Simulation summary

formula & symmetry & case & lab value & theory & remark & result \\
\hline
TmAg2B2C & I4/mmm & - & - & SevenNet-l3i5 (machine-learned potential) & - & elastic constant C44 6.32 GPa; Poisson's ratio (Hill average) 0.432 \\
hexagonal MnNa$_{2}$O$_{4}$Zn & P-6m2 & - & - & SevenNet-l3i5 (machine-learned potential) & - & elastic constant C44 33.03 GPa; Poisson's ratio (Hill average) 0.334; longitudinal speed of sound in a polycrystal 5.001 km/s; transverse speed of sound in a polycrystal 2.499 km/s; elastic Debye temperature 352.0 K \\
hexagonal SeTeZr & P6$_{3}$mc & - & - & rVV10 & - & elastic constant C44 5.19 GPa; Poisson's ratio (Hill average) 0.320 \\
cubic Ba$_{2}$O$_{6}$RuSn & Fm-3m & - & - & DFT-PBEsol & - & elastic constant C44 82.56 GPa; largest spin moment on one atom 1.084 μB; Poisson's ratio (Hill average) 0.255; longitudinal speed of sound in a polycrystal 6.159 km/s; transverse speed of sound in a polycrystal 3.532 km/s; elastic Debye temperature 492.4 K \\
trigonal Cd$_{2}$Co$_{3}$MgO$_{6}$ & P3m1 & - & - & MACE-MPA-0 (machine-learned potential) & - & elastic constant C44 16.94 GPa; Poisson's ratio (Hill average) 0.400; longitudinal speed of sound in a polycrystal 5.368 km/s; transverse speed of sound in a polycrystal 2.192 km/s; elastic Debye temperature 309.0 K \\
rhombohedral Bi$_{3}$O$_{6}$Sc & R3 & - & - & MACE-MPA-0+D3(BJ) (machine-learned potential) & - & elastic constant C44 32.75 GPa; Poisson's ratio (Hill average) 0.381; longitudinal speed of sound in a polycrystal 3.953 km/s; transverse speed of sound in a polycrystal 1.734 km/s; elastic Debye temperature 235.0 K \\
hexagonal Co$_{3}$Cu & P-6m2 & - & - & EAM (force field) & - & elastic constant C44 57.16 GPa; Poisson's ratio (Hill average) 0.327; longitudinal speed of sound in a polycrystal 5.313 km/s; transverse speed of sound in a polycrystal 2.692 km/s; elastic Debye temperature 400.4 K \\
tetragonal ordered Zn$_{0.5}$Hg$_{0.5}$Se & P-4m2 & - & - & PET-OMAD-S (machine-learned potential) & - & elastic constant C44 29.33 GPa; Poisson's ratio (Hill average) 0.335; longitudinal speed of sound in a polycrystal 3.468 km/s; transverse speed of sound in a polycrystal 1.729 km/s; elastic Debye temperature 196.5 K \\
tetragonal ordered ZrIn$_{1.5}$Al$_{1.5}$ & P-4m2 & - & - & PET-OMAD-S (machine-learned potential) & - & elastic constant C44 48.41 GPa \\
tetragonal Ba$_{2}$NbO$_{6}$Ti & P4/mmm & - & - & SevenNet-l3i5 (machine-learned potential) & - & elastic constant C44 82.85 GPa; Poisson's ratio (Hill average) 0.269; longitudinal speed of sound in a polycrystal 6.615 km/s; transverse speed of sound in a polycrystal 3.718 km/s; elastic Debye temperature 513.8 K \\
rhombohedral ordered MgS$_{0.6}$Se$_{0.4}$ & R3m & - & - & PET-OMat-S (machine-learned potential) & - & elastic constant C44 14.41 GPa \\
rhombohedral ordered Ta$_{0.2}$Nb$_{0.8}$C & R-3m & - & - & PET-OMAD-S (machine-learned potential) & - & elastic constant C44 173.8 GPa \\
tetragonal Cl$_{2}$N$_{2}$Sr$_{2}$Ti & I4/mmm & - & - & SevenNet-0 (machine-learned potential) & - & elastic constant C44 21.67 GPa; Poisson's ratio (Hill average) 0.229; longitudinal speed of sound in a polycrystal 4.817 km/s; transverse speed of sound in a polycrystal 2.857 km/s; elastic Debye temperature 356.4 K \\
tetragonal HfO$_{6}$Pb$_{2}$Ti & P4/mmm & - & - & SevenNet-0 (machine-learned potential) & - & elastic constant C44 74.97 GPa \\
trigonal As$_{3}$GaIn$_{2}$ & P3m1 & - & - & DFT (r2SCAN) & - & elastic constant C44 28.86 GPa; Poisson's ratio (Hill average) 0.273; Vickers hardness (empirical estimate) 4.906 GPa; longitudinal speed of sound in a polycrystal 4.365 km/s; transverse speed of sound in a polycrystal 2.441 km/s; elastic Debye temperature 271.0 K \\
trigonal CuTe$_{6}$Zn$_{5}$ & P3m1 & - & - & PET-OMat-S (machine-learned potential) & - & elastic constant C44 14.18 GPa \\
trigonal ordered Cd$_{0.5}$Zn$_{0.5}$S & P3m1 & in the CdZnSe$_{2}$ lattice & - & PET-OMat-S (machine-learned potential) & - & elastic constant C44 19.49 GPa \\
trigonal Al$_{2}$C$_{4}$Ti$_{3}$V$_{3}$ & P3m1 & - & - & SevenNet-l3i5 (machine-learned potential) & - & elastic constant C44 71.41 GPa; Poisson's ratio (Hill average) 0.284; longitudinal speed of sound in a polycrystal 7.554 km/s; transverse speed of sound in a polycrystal 4.150 km/s; elastic Debye temperature 603.4 K \\
LiPt6Mg & P4/mmm & - & - & PET-OMAD-S (machine-learned potential) & - & elastic constant C44 111.0 GPa \\
rock-salt HfN & Fm-3m & - & C44 150 GPa (295 K, neutron scattering), Poisson's ratio 0.25 (cubic), Debye temperature 421 K (B1, calorimetric, computed per mole of metal atoms only, low-temperature specific heat) & MS2 & - & elastic constant C44 120.1 GPa; Poisson's ratio (Hill average) 0.263; longitudinal speed of sound in a polycrystal 6.056 km/s; transverse speed of sound in a polycrystal 3.434 km/s; elastic Debye temperature 505.7 K \\
Al3PAsSb & P3m1 & - & - & MACE-MPA-0 (machine-learned potential) & - & elastic constant C44 28.65 GPa; Poisson's ratio (Hill average) 0.310; Vickers hardness (empirical estimate) 4.746 GPa; longitudinal speed of sound in a polycrystal 5.686 km/s; transverse speed of sound in a polycrystal 2.985 km/s; elastic Debye temperature 343.6 K \\
tetragonal AuBi$_{2}$CuFe$_{2}$ & P-4m2 & - & - & MACE-MPA-0 (machine-learned potential) & doubtful: it relaxed to a cell whose proportions differ from the given one's by over 8% & elastic constant C44 31.69 GPa \\
tetragonal Li$_{2}$NPPb & P4/mmm & - & - & PET-OMAD-S (machine-learned potential) & - & elastic constant C44 19.83 GPa \\
cubic Rh$_{2}$Sb & Fm-3m & - & - & DFT (r2SCAN) & - & elastic constant C44 51.06 GPa; Poisson's ratio (Hill average) 0.355; longitudinal speed of sound in a polycrystal 4.999 km/s; transverse speed of sound in a polycrystal 2.369 km/s; elastic Debye temperature 303.1 K \\